First-principles data

With DFT (PBEsol), we obtain for Cr$_4$GaInC$_2$ (space group No. 187) (on the lattice of Cr4GaAlC2) an electronic density of states near the Fermi level (within about 0.2 eV) of 0.781 states/eV per atom.

Measurements on Bi2O3 (P-421c) find a volume of 16.88 Å³/atom (diffraction). Calculations on Bi$_2$O$_3$ (space group No. 43) with PBE+D3(BJ) yield a mean atomic volume of 16.5 Å^3/atom.